According to r2SCAN, Pb3C2Ge (space group P3m1) has a theoretical density of 8.702 g cm⁻³, a mean nearest-neighbor separation of 2.374 Å, a cell length a of 3.956 Å, a length of lattice vector c of 10.11 Å and an average distance from the Pb site to its first coordination shell of 2.365 Å. At the PBE level, vacancy-ordered double perovskite Cs2SnCl6 (space group Fm-3m, cubic) (-2% equibiaxial strain in (001)) shows a volume per atom of 34.3 Å³ per atom. Experiment gives unstrained Cs2SnCl6 (Fm-3m) a volume of 30.77 Å³/atom (diffraction). According to PET-OMAD-S (machine-learned potential), Hg2ZnCd3SSe5 (space group P3m1, trigonal) has a volume per atom of 26.8 Å³ per atom. According to PBEsol, Pb6S3SeTe2 (space group C2/m, monoclinic) (remark: doubtful: it includes the strain energy of another functional's geometry) has an enthalpy of formation of -0.46 eV/atom. According to PBE, YAgTi2O6 (space group I-42m, tetragonal) (remark: without LO-TO splitting) has a highest optical phonon frequency at Γ of 772 1/cm. According to PBE, AgCuCl2 (space group R3m, rhombohedral) (at p = 3 GPa) has a cell length a of 3.758 Å, a length of lattice vector c of 21.01 Å, a theoretical density of 4.696 g cm⁻³, a mean nearest-neighbor separation of 2.324 Å, a shortest center-to-vertex distance in the Ag coordination polyhedron of 2.478 Å and a d_max from Ag to its first coordination shell of 2.599 Å. According to PBEsol, Al4NAs3 (space group Pmm2, orthorhombic) has a volume per atom of 19.0 Å³ per atom. According to PBE+D3, HgP2 (space group P21/c, monoclinic) (using the ZnP2 cell parameters) has a harmonic average of the effective mass of holes over crystal directions of 0.359 m_0. According to PW91, Hf2TiN3 (space group P2/m) has an enthalpy of formation of -1.95 eV/atom. According to MACE-MPA-0 (machine-learned potential), BaSrZr2O6 (space group R3m, rhombohedral) (+2.25% equibiaxial strain in (0001)) has an E(ε) − E(0) of 12.35 meV/atom and a mean biaxial stress (tension positive) of 5.703 GPa. According to PET-OMAD-S+D3(BJ) (machine-learned potential), InTe (space group P63/mmc, hexagonal) (-2.4% equibiaxial strain in (0001)) (remark: without LO-TO splitting) has a highest optical phonon frequency at Γ of 216 1/cm. At the EAM (force field) level, FePt2Ni9 (space group Cmmm) (+3% biaxial strain in the (001) plane) shows an E(ε) − E(0) of 9.536 meV/atom and a mean biaxial stress (tension positive) of 4.029 GPa. At the PBEsol+D3 level, ZnGa6SiN8 (space group Pm, monoclinic) (at p = 3 GPa) shows a theoretical band gap Eg of 1.72 eV. According to PBE, LiC (space group Immm, orthorhombic) (+3% equibiaxial strain in (010)) has a harmonic average of the effective mass of holes over crystal directions of 1.821 m_0, an E(ε) − E(0) of 5.644 meV/atom and a mean biaxial stress (tension positive) of 2.457 GPa. At the MACE-MPA-0 (machine-learned potential) level, InNa3O2 (space group Pmmm) shows a compression modulus of 35 GPa. At the PET-MAD-S 1.6+D3(BJ) (machine-learned potential) level, w-AlN shows an enthalpy of formation of -1.69 eV/atom. In the lab, it shows a formation enthalpy of -318 kJ/mol (298 K, Kubaschewski thermochemical tables).